hybrid DFT (HSE06) run on NdSc(PO4)2 in I-4m2 finished: volume = 12 Å³/atom
r2SCAN+rVV10 run on thorium iridium telluride Th3IrTe2 in C2/m finished: volume = 31 Å³/atom
hybrid DFT (HSE06) run on Cu2CdIn2S5 in Cm finished: net moment = 0.0 μB/atom
DFT (r2SCAN) run on Fe2Ni3 in C2/m finished: volume = 11 Å³/atom
hybrid DFT (HSE06) run on zinc-blende cadmium telluride, temperature: 300 finished: lattice thermal conductivity along c at 300 K by the Boltzmann equation in HSE06 = 6.83 W/(m K); vs experimental value: thermal conductivity 7.5 W/(m K) (300 K)
DFT (PBEsol) run on intermetallic YIn2Sn in P4/mmm finished: shear modulus = 25 GPa, Young's modulus = 67 GPa
harmonic phonons in HSE06 (as a correction to r2SCAN's) run on antifluorite potassium oxide finished: mean phonon frequency by HSE06 = 162 cm⁻¹, zero-point energy by HSE06 = 30.1 meV per atom, lowest frequency by HSE06 among the waves that double the primitive cell (negative if imaginary) = 50.5 cm⁻¹, top of the phonon spectrum by HSE06 = 346 cm⁻¹
AMSET (r2SCAN's bands fitted to HSE06's, with spin-orbit coupling) run on cadmium beryllium telluride Cd3BeTe4 in P-43m finished: mobility of electrons at 300 K by AMSET = 407 cm²/(V s), peak power factor with electrons at 300 K by AMSET = 7.0 μW/(cm K²), Seebeck coefficient with 10¹⁹ electrons per cm³ at 300 K by AMSET = -97 μV/K, peak figure of merit with electrons at 300 K for an assumed lattice = 0.18, mobility of electrons at 300 K by AMSET along the second-best axis = 407 cm²/(V s), rate at which polar phonons scatter electrons in the pure crystal at 300 K = 30.5 per ps
DD-r2SCANH with spin-orbit coupling run on barium gallium tin selenide Ba4Ga4SnSe12 in P-42_1c finished: excess of the least direct gap over the band gap by DD-r2SCANH = 0.00 eV
DFT (r2SCAN) run on Sr2LuBiO6 in P21/c finished: density = 7.50 g/cm³, energy above competing phases = -55 meV/atom, cohesive energy = 5.40 eV/atom
DFT (PBEsol) run on thulium antimonide Tm3Sb in P4_2/n finished: volume = 27 Å³/atom; vs experimental value: volume 27.97 Å³/atom (273 K, diffraction)
DFT (r2SCAN) run on Cd2SnSiAs4 in I-4 finished: lattice thermal conductivity along a at 300 K by the Boltzmann equation in r2SCAN = 6.31 W/(m K), lattice thermal conductivity along b at 300 K by the Boltzmann equation in r2SCAN = 6.31 W/(m K), lattice thermal conductivity along c at 300 K by the Boltzmann equation in r2SCAN = 5.67 W/(m K), free path beyond which half of the heat is carried at 300 K by the Boltzmann equation in r2SCAN = 225.8 nm, mean lattice thermal conductivity with one isotope of each element at 300 K by the Boltzmann equation in r2SCAN = 6.18 W/(m K), share of the heat-carrying phonons' scattering that is by four-phonon collisions at 300 K by the Boltzmann equation in r2SCAN = 13.6 %
Boltzmann equation in r2SCAN run on ZrGe2O6 in P-31m finished: share of the lattice thermal conductivity that is tunnelling between modes at 600 K by the Boltzmann equation in r2SCAN = 8.16 %, ratio of the best direction's lattice thermal conductivity to the worst's at 600 K by the Boltzmann equation in r2SCAN = 1.13, lattice thermal conductivity in its worst direction at 600 K by the Boltzmann equation in r2SCAN = 7.49 W/(m K), mean width of the phonons, as a share of their frequency, at 600 K by the Boltzmann equation in r2SCAN = 2.75 %, mean lattice thermal conductivity in r2SCAN at 600 K = 8.12 W/(m K)
Meep, on r2SCAN with the gap of HSE06 run on lanthanum indium niobium oxide La6In11NbO28 in C2 finished: wire-grid extinction ratio at 193 nm = 19.3 dB, wire-grid transmittance at 193 nm = 38 %
r2SCAN+rVV10 run on ZnTe in F-43m, temperature: 300 finished: lattice thermal conductivity along c at 300 K by the Boltzmann equation in r2SCAN = 20.56 W/(m K); vs experimental value: thermal conductivity 0.18 W/(cm K) (cubic, 300 K)
rev-vdW-DF2 run on silver indium aluminum telluride Ag2InAlTe4 in I-4 finished: energy of formation = -0.3 eV/atom